Calculated properties

WC gives trigonal molybdenum hafnium carbide MoHf2C3 in P3m1, No. 156 a density of states within about 0.2 eV of the Fermi level of 0.629 states/eV per atom.

r²SCAN+D3(BJ)-ATM gives ScMo5 in P4/mmm a volume of 16.3 Å³/atom.

EV93 gives trigonal yttrium silver telluride YAgTe2 in P-3m1, No. 164 a mean electronic relative permittivity of 11.86 and a long-wavelength refractive index (mean over directions) of 3.444.

Measurements on ThO2 (Fm-3m) at ambient pressure find a volume of 14.57 Å³/atom (diffraction). r2SCAN meta-GGA gives fluorite thorium oxide (at 3 GPa) a volume of 14.4 Å³/atom.

HSE06 hybrid DFT gives monoclinic InB3SbAs3 in Pm, No. 6 a volume of 17.8 Å³/atom.

r²SCAN+SOC predicts that Zr4AgGa in I422 has a formation energy of -0.24 eV/atom.

r2SCAN meta-GGA predicts that trigonal zirconium iron oxide ZrFe5O3 in P31m, No. 157 has a lowest optical phonon at the zone centre (negative if imaginary) of -104.0 cm⁻¹.

HSE06 hybrid DFT predicts that Ca2PtAu5Al4 in Cmmm has a formation energy of -0.65 eV/atom.

SOGGA predicts that trigonal Ca3N2 (calcium nitride) in P-3m1, No. 164 (-1.2% biaxial strain in the (10-10) plane) (remark: without LO-TO splitting) has a highest zone-center phonon of 412 cm-1.

MACE-MPA-0 (machine-learned potential) gives cubic Ca2AlAsO6 in Fm-3m, No. 225 a shear modulus (Hill average) of 119.6 GPa, a Young's modulus (Hill average) of 288.1 GPa, an elastic constant C11 of 277.6 GPa, an elastic constant C12 of 105.3 GPa, an elastic constant C44 of 148.9 GPa and a Poisson's ratio (Hill average) of 0.205.

PET-OMAD-S (machine-learned potential) predicts that tetragonal hafnium titanium tantalum germanide HfTi3Ta4Ge4 in I4mm, No. 107 has a highest zone-centre vibration of the computed cell of 259.0 cm⁻¹ and an energy of mixing from HfTaGe and TiTaGe in the P4/nmm structure of 7.946 meV/atom.

mBEEF gives SrPt3Al2 in P6/mmm a density of states within about 0.2 eV of the Fermi level of 0.274 states/eV per atom.